Simulation summary

Crystal, Symmetry, Case, Method, Remark, Result, lab value
ZrAl2CaO6, #123, -, rigid-ion Morse (force field), without LO-TO splitting, top optical phonon 893 cm-1, -
AlGaCu2O4, #164, on the lattice of Cu2InAlO4, HSE, -, computed band gap 2.11 eV, "unstrained CuAl0.5Ga0.5O2 (alloy, R-3m): band gap 2.84 eV (optical absorption)"
SnAg2Li, #225, on the lattice of LiPd2Sn, MACE-MPA-0 (machine-learned potential), -, bulk modulus 138 GPa, -
AgSbF2Br2, #31, -, PBE+D3(BJ), -, density 5.451 g/cm³; mean distance to the nearest neighbour 2.368 Å; lattice constant a 4.056 Å; lattice constant b 7.492 Å; lattice constant c 8.571 Å; mean distance from the Ag site to its 5 nearest neighbours 2.843 Å, -
Y-123 (Cu3Ba2YO7), -, -3% biaxial strain in the (010) plane, GGA-PBEsol, -, lattice constant a 3.674 Å; lattice constant b 3.969 Å; lattice constant c 11.16 Å; density 6.802 g/cm³; mean distance to the nearest neighbour 2.054 Å; shortest distance from Y to its first shell of neighbours 2.324 Å, "Cu3Ba2YO7 (Pmmm): a = 3.813, b = 3.881, c = 11.63 Å (diffraction, on the paper's own axes); unstrained Cu3Ba2YO7 (Pmmm): density 6.383 g/cm³ (theoretical density from x-rays, x-ray density)"
ordered Sn0.5Ge0.5O2, #216, -, LAK, doubtful, hole mass (harmonic mean over directions) 2.641 m_e, -
HfSeTe, -, ultrathin sheet, r2SCAN+D3(BJ)-ATM, -, mean in-plane Young's modulus of the sheet 62.12 N/m, -
ZrHfSr2O6, #51, -, GGA-PBE, -, computed band gap 3.75 eV, -
ZnV8Li3O16, #115, -, r²SCAN, -, net moment 0.00 μB/atom, -
Ge5Sn, I-4m2, -, PET-OMat-S (machine-learned potential), -, volume 26.0 Å³/atom, -
YSc, #166, -, PET-OMat-S (machine-learned potential), -, volume 28.3 Å³/atom, -
VTaK2O6, #123, -, GGA-PBE, -, elastic constant C44 106.2 GPa; Poisson's ratio (Hill average) 0.224; longitudinal speed of sound in a polycrystal 7.820 km/s; transverse speed of sound in a polycrystal 4.665 km/s; elastic Debye temperature 667.6 K, -